Calculated properties

| compound | symmetry | case | functional | remark | calculated minimum direct band gap [eV] | experimental value |
|---|---|---|---|---|---|---|
| SnCO4 | R-3m | - | WC | - | 1.746 | - |
| Si2CGe | P3m1 | - | GFN1-xTB (tight binding) | doubtful: the gap is so narrow that the bands may be crossed or inverted | 0.122 | - |
| KLaTiO4 | P4/nmm | +1.6% biaxial strain in the (001) plane | HSE06 | - | 4.191 | unstrained KLaTiO4 (P4/nmm): band gap 4.09 eV (powder) |
| GaAlBAs3 | P3m1 | - | PBEsol0 | - | 1.317 | - |
| In2GaAlAs4 | Cm | +3% shear strain between [100] and [010] | GLLB-SC | - | 0.429 | - |
| 1T-SnSe2 | P-3m1 | at 1 GPa | PBE0 | - | 2.004 | SnSe2 (CdI2 type, P-3m1) at ambient pressure: smallest direct gap 1.97 eV (single crystal, 77 K, allowed direct transitions, optical absorption edge) |
| InB7N8 | Amm2 | - | PBE+D3(BJ) | - | 0.744 | - |
| anatase HfO2 | I41/amd | - | PBEsol | - | 4.645 | HfO2 (monoclinic, P21/c): smallest direct gap 5.61 eV (powder, 300 K, diffuse reflectance) |
| GaAl2Sb3 | P3m1 | +2.4% uniaxial strain along [0001], other dimensions held | RPBE+D3 | - | 0.364 | - |
| Ga3AlP4 | Pmm2 | +3.38% shear strain between [100] and [010] | PBEsol | - | 1.404 | - |
| Ag5PS4Cl2 | Amm2 | - | HSE06@PBE | - | 2.826 | - |
| Si5GeN8 | Pm | - | PBEsol | - | 4.148 | - |
| Ga2Al3Sb5 | Cm | -4.5% biaxial strain in the (001) plane, other dimensions held | HSE06@PBE | - | 1.751 | - |
| BaPbZr2O6 | P4/mmm | - | PBE0@PBE | - | 5.594 | - |
| W3MoSe8 | Pmm2 | -3% uniaxial strain along [010] | optB88-vdW | - | 1.049 | - |
| LaCuHf2O6 | P4/mmm | - | r2SCAN+D3(BJ) | - | 1.634 | - |